{"formula": "SiO2 (silica)", "sg": "P6322", "case": "-1.6% [11-20] uniaxial strain", "xc": "SevenNet-l3i5 (machine-learned potential)", "remark": "doubtful: this method may have relaxed the cell to another structure than the given one", "energy relative to the unstrained cell [meV/atom]": 0.439, "uniaxial stress, positive in tension [GPa]": -0.611}
{"formula": "IrS2 (iridium disulfide)", "sg": "P42/mnm", "xc": "HSE06 hybrid DFT", "density of states within about 0.2 eV of the Fermi level [states/eV per atom]": 0.732}
{"formula": "NaS (sodium disulfide)", "sg": "Cmce", "expt.": "NaS (R-3m): volume 26.23 Å³/atom (diffraction)", "xc": "HSE06 hybrid DFT", "remark": "doubtful: it relaxed to a cell whose proportions differ from the given one's by over 8%", "volume [Å³/atom]": 24}
{"formula": "CsKInBi", "sg": "R3m", "xc": "HSE06 hybrid DFT", "theoretical band gap [eV]": 0.6}
{"formula": "SnZrSSe3", "sg": "P21/m", "xc": "r2SCAN+D3(BJ)", "hole mass (harmonic mean over directions) [m_e]": 0.713}
{"formula": "HfIrIn5", "sg": "P4/mmm", "xc": "MS-B86bl", "density of states within about 0.2 eV of the Fermi level [states/eV per atom]": 0.440}
{"formula": "TaPt2Al5", "sg": "I4/mmm", "case": "same cell size and shape as TaNi2Al5", "xc": "AM05", "density of states within about 0.2 eV of the Fermi level [states/eV per atom]": 0.388}
{"formula": "Ca2GeO4 (calcium orthogermanate)", "sg": "P21/c", "xc": "SevenNet-0 (machine-learned potential)", "bulk modulus [GPa]": 84}
{"formula": "VAu", "sg": "P4/mmm", "xc": "SCAN", "remark": "doubtful: it includes the strain energy of another functional's geometry", "formation energy [eV/atom]": -0.1}
{"formula": "Ag3In2", "sg": "Fddd", "xc": "SevenNet-l3i5 (machine-learned potential)", "volume [Å³/atom]": 21}
{"formula": "CrRh4", "sg": "I4/m", "case": "under biaxial strain of -3% in the (001) plane", "xc": "DFT (PBEsol)", "magnetic moment [μB/atom]": 0.2}
{"formula": "Ag2ZnSnSTe3", "sg": "Cm", "xc": "r2SCAN meta-GGA", "remark": "doubtful: so small a gap may close between the k-points", "onset of strong absorption (10 per μm) [eV]": 1.486, "reflectance at 589 nm [%]": 26.54, "refractive index at 589 nm": 2.951, "extinction coefficient at 589 nm": 0.676, "refractive index at 193 nm": 1.673, "extinction coefficient at 193 nm": 2.046}
{"formula": "Ba3Sr3Pb2SbGe3", "sg": "C2", "case": "under biaxial strain of +2% in the (010) plane", "xc": "r2SCAN meta-GGA", "volume [Å³/atom]": 36}
{"formula": "Ag3NO3Se", "sg": "R3c", "xc": "HSE06 hybrid DFT", "theoretical band gap [eV]": 1.8}
{"formula": "HfZrTiSiS8", "sg": "I-4", "xc": "AM05", "remark": "doubtful: it includes the strain energy of another functional's geometry", "formation energy [eV/atom]": -1.1}
{"formula": "MgAlInSiO6", "sg": "R3", "xc": "MVS", "electron effective mass [m_e]": 0.38}